We ran HSE06@PBE on orthorhombic ordered W₀.₇₅Mo₀.₂₅O₃ (space group No. 47) and found that its calculated band gap is 1.94 eV.

When trigonal Zn₂Cd₃MgS₆ (space group No. 156) (-2% equibiaxial strain in (112̄0)) is calculated with DFT-LDA, the calculated band gap is 1.40 eV.

When L21 AlVNi₂ is calculated with vdW-DF-cx, the calculated band gap is 0.00 eV. In experiments on AlVNi2 (Fm-3m), the band gap is 0 eV (Heusler, a metal, no gap).

When C6H8N2O3 (space group C2/c) (at 1.5 GPa) is calculated with HSE06+D3(BJ), the calculated band gap is 4.48 eV.

When PbSnBi2 (space group Fm-3m) is calculated with N12-SX, the calculated band gap is 0.00 eV.

We ran HSE on Ba2Lu2O5 (space group P4/mmm) and found that its calculated band gap is 3.45 eV.

We ran HSEsol+SOC on cubic BaSiCl₆ (space group No. 225) and found that its calculated band gap is 4.30 eV.

We ran SCAN on RaCrSeO6 (space group P312) (at 6 GPa) and found that its calculated band gap is 0.00 eV.

When InAl7As7Sb (space group Cm) is calculated with evGW0@r²SCAN, the calculated band gap is 1.79 eV.

We ran HISS on monoclinic C₂H₅N₃O₃ (space group No. 9) (pressure: 1 GPa) and found that its calculated band gap is 5.24 eV.

We ran SOGGA on tetragonal Al₂Co₂Ir₂CuHf (space group No. 115) and found that its calculated band gap is 0.00 eV.

We ran GW (G0W0@r²SCAN) on tetragonal Bi₂Na₂O₂SSe (space group No. 99) and found that its calculated band gap is 1.97 eV.

We ran HSE on rhombohedral Al₂MnGeO₆ (space group No. 146) (lattice parameters set to MnAl₂SnO₆ values) and found that its calculated band gap is 3.64 eV.

We ran HISS+SOC on monoclinic Ag₅Y (space group No. 12) (lattice parameters set to ScAg₅ values) and found that its calculated band gap is 0.00 eV.

We ran SCAN on AgTlTe2 (space group I-42d) (on the lattice of AgInTe2) and found that its calculated band gap is 0.00 eV. Measurements on unstrained AgTlTe2 (phase not stated) find a band gap of 0.6 eV.

We ran PBEsol+SOC on rhombohedral Fe₂Se₃ (space group No. 167) and found that its calculated band gap is 0.00 eV.

When orthorhombic ordered AlP₀.₅As₀.₅ (space group No. 31) (under uniaxial strain of -2.4% in the [010] direction) is calculated with vdW-DF-cx, the calculated band gap is 1.48 eV.

We ran evGW0@r²SCAN on InMnVF6 (space group P312) (-3.6% uniaxial strain along [11-20], other dimensions held) and found that its calculated band gap is 4.52 eV.

We ran GGA-PBEsol on tetragonal ZnCd₄SeTe₄ (space group No. 119) and found that its calculated band gap is 0.59 eV.

We ran DFT-LDA on tetragonal NiRhV₂ (space group No. 123) and found that its calculated band gap is 0.00 eV.

When SnC9Si2 (space group P-4m2) is calculated with LAK, the calculated band gap is 0.18 eV.

When zinc-blende BeS (under biaxial strain of +1.5% in the (111) plane, other dimensions fixed) is calculated with r²SCAN, the calculated band gap is 3.60 eV. When unstrained BeS (F-43m) is measured, the band gap is 5.5 eV.

When TlBi2 (space group P6/mmm) is calculated with DFT-LDA, the calculated band gap is 0.00 eV. Experimentally, TlBi2 (P6/mmm) has a band gap of 0 eV (a metal, no gap).

We ran evGW0@PBEsol on rhombohedral HfLa₂MgO₆ (space group No. 148) and found that its calculated band gap is 8.18 eV.